{"formula": "scandium-doped wurtzite GaN (20.8% of cation sites)", "case": "zero stress, single Ga38Sc10N48 SQS, homogeneous polarization switching via the nonpolar h-BN-like phase", "xc": "HSE06 on r2SCAN+rVV10 geometries", "calculated band gap (at the transition state) [eV]": 2.75}
{"formula": "tetragonal P42/nmc phase of HfO2 with 6.25% Si on cation sites, the dopants filling neighbouring cation planes one after another, planes normal to the polar phase's c axis", "case": "Hf30Si2O64 supercell, cell shape and volume relaxed to zero stress", "xc": "HSE06", "remark": "not checked against measurements; the tetragonal cell is distorted, and is tetragonal only on average", "calculated band gap (counting any defect levels) [eV]": 6.13}
{"formula": "yttrium-doped wurtzite GaN (8.33% of cation sites)", "case": "zero external stress, single Ga44Y4N48 SQS cell, lowest-lying free (unconstrained) switching path found, 48-f.u. cell", "xc": "HSE06 on r2SCAN+rVV10 geometries", "calculated band gap (at the transition state) [eV]": 2.99}
{"formula": "rutile GeO2", "xc": "HSE06 on r2SCAN+rVV10 geometries", "calculated band gap [eV]": 3.77, "experiment": "band gap 4.68 eV (rutile, 10 K, optical absorption)"}
{"formula": "m-phase Hf0.5Zr0.5O2 (P21/c) containing gadolinium at 3.12% and tantalum at 3.12% of all cations", "case": "zero pressure, one Hf15Zr15GdTaO64 SQS", "xc": "r2SCAN+rVV10", "remark": "not checked against measurements; 4f levels left out", "calculated band gap (counting any defect levels) [eV]": 4.12}
{"formula": "Pca2₁ ZrO2 with Gd on 3.12% and Ta on 3.12% of the cation sites", "case": "zero pressure, one Zr30GdTaO64 SQS", "xc": "HSE06", "remark": "not checked against measurements; 4f levels left out", "calculated band gap (counting any defect levels) [eV]": 5.31}
{"formula": "polar o-HfO2 with 3.12% of the cations replaced by Sr and 1.56% of the O sites left vacant as compensation", "case": "(111) thin film under -1% biaxial strain, one quasirandom Hf31SrO63 supercell", "xc": "HSE06 on r2SCAN+rVV10 geometries", "remark": "not checked against measurements", "calculated band gap (counting any defect levels) [eV]": 5.29}
{"formula": "tetragonal (P42/nmc) Hf0.5Zr0.5O2 with Ho on 6.25% of the cation sites and compensating vacancies on 1.56% of the O sites", "case": "stress-free, one quasi-random Hf15Zr15Ho2O63 cell", "xc": "PBEsol", "remark": "not checked against measurements; 4f levels left out", "calculated band gap (counting any defect levels) [eV]": 4.10}